Within PET-MAD-S 1.6 (machine-learned potential), monoclinic Al6 As4 In1 Sb3 (space group C2/m, #12) is found to have a volume of 21.2 Å³/atom.
monoclinic Cd1 Se2 Zn1 (space group Cm, #8) (at p = 1 GPa) was studied in evGW@r2SCAN, where its calculated band gap equals 2.25 eV. In the lab, Cd1 Se2 Zn1 (alloy, F-43m) at ambient pressure shows a band gap of 2.1 eV (experimental value quoted from Adachi's 2009 compilation).
Within SevenNet-0 (machine-learned potential), NbNi4Ga (space group C2/m) (-1% biaxial strain in the (010) plane) (remark: without LO-TO splitting) is found to have a highest zone-center phonon of 251 cm-1.
hexagonal Pt2 Sc1 Zn3 (space group P6/mmm, #191) was studied in HISS (remark: without LO-TO splitting), where its highest zone-center phonon equals 296 cm-1.